DFT results

cubic CsTlCl3 [Fm-3m, No. 225] by rSCAN => harmonic average of the effective mass of holes over crystal directions 0.614 mₑ
triclinic Ba4Hf3ZrS12 [P-1, No. 2], [001] axis strained uniaxially by -2% by DFT (r2SCAN) (remark: doubtful: the result may have an error that comes from the set-up or the analysis) => electron band mass 0.35 mₑ
cotunnite-type BaI2, +4.5% biaxial strain in (001), no Poisson relaxation by DFT (PBE) => strain energy 16.76 meV per atom, average in-plane stress (tensile positive) 1.210 GPa
rhombohedral GeSi3 [R3m, No. 160], (0001) biaxial strain, ε = -2% by DFT (r2SCAN) (remark: without LO-TO splitting) => top zone-centre optical mode 520 1/cm; vs experiment: Si0.75Ge0.25 (diamond-type random alloy, Fd-3m): highest zone-centre phonon = 502 cm⁻¹ (film, 300 K, Raman scattering)